In2SeS (R3m) by HSE06 => computed E_g 1.37 eV
NaO2H (P2_1, no. 4) by HSE06 => computed E_g 5.06 eV
RbCuSe (Cmcm) by HSE06 => computed E_g 2.56 eV
CaNH (R3m, no. 160) by HSE06 => computed E_g 3.11 eV
β-P4S5 by DD-r2SCANH => computed E_g 3.63 eV
CaRhSn2 (Cmcm) by r2SCAN => computed E_g 0.00 eV
PbCl2-type BaBr2 by r2SCAN+rVV10 => computed E_g 4.66 eV
Ge2Te3Br4 (P-3m1, no. 164) by rev-vdW-DF2 => computed E_g 0.39 eV
CsBa(CO3)F (P-6m2, no. 187) by GW (G₀W₀@r2SCAN) => computed E_g 7.29 eV
La2GeF2 (P-3m1, no. 164) by DD-r2SCANH with spin-orbit coupling => computed E_g 0.79 eV
NaMoO3F (P2_1/m, no. 11) by an optimally tuned hybrid with spin-orbit coupling => computed E_g 5.92 eV
Si2P6O3F2 (P2) by HSE06 => computed E_g 1.36 eV
TlCl (Cmcm, no. 63) by DD-r2SCANH with spin-orbit coupling => computed E_g 3.65 eV [experiment: TlCl (CsCl structure, Pm-3m): band gap 3.25 eV (4.2 K, indirect, X6+ to R6-)]
Cs4MgGe3Cl12 (R3m, no. 160) by r2SCAN+rVV10 => computed E_g 2.71 eV
Nb2SeSI2 (Imm2, no. 44) by GW (G₀W₀@r2SCAN) => computed E_g 0.88 eV
LaNiCu4 (P-6m2) by r2SCAN => computed E_g 0.00 eV
Ba2NH (P-3m1, no. 164) by G0W0 with spin-orbit coupling => computed E_g 2.56 eV
RbNbO2Cl2 (P2_1/m, no. 11) by HSE06 => computed E_g 3.61 eV
LaTcGe (P4/nmm, no. 129) by r2SCAN => computed E_g 0.00 eV
MgGa2Ge2O8 (P2_1/c, no. 14) by HSE06 => computed E_g 4.95 eV
CsH (P-6m2) by HSE06 => computed E_g 3.58 eV [experiment: CsH (Fm-3m): band gap 4.4 eV (at zero pressure)]
Pb2HgBr2F2 (I4/mmm, no. 139) by HSE06+D3 => computed E_g 2.43 eV
orthorhombic NaOH by r2SCAN+rVV10 => computed E_g 3.72 eV
ThAu2P2 (I41/amd) by HSE06 => computed E_g 0.00 eV
NbHS2 (P63/mmc) by HSE06 => computed E_g 2.44 eV
Ga3AsP2 (P3m1, no. 156) by HSE06 => computed E_g 2.04 eV
ThNBr (P4/nmm) by DD-r2SCANH with spin-orbit coupling => computed E_g 4.01 eV
WB (Pnma, no. 62) by r2SCAN => computed E_g 0.00 eV [experiment: WB (Cmcm): band gap 0 eV (a metal, no gap)]
LuAlCO (P3m1, no. 156) by HSE06 => computed E_g 2.15 eV
KSb3O4Br2 (Amm2) by HSE06 => computed E_g 2.68 eV
Ca2PdTiO6 (C2/m, no. 12) by HSE06 => computed E_g 2.83 eV
AcAs (Fm-3m) by HSE06 => computed E_g 0.42 eV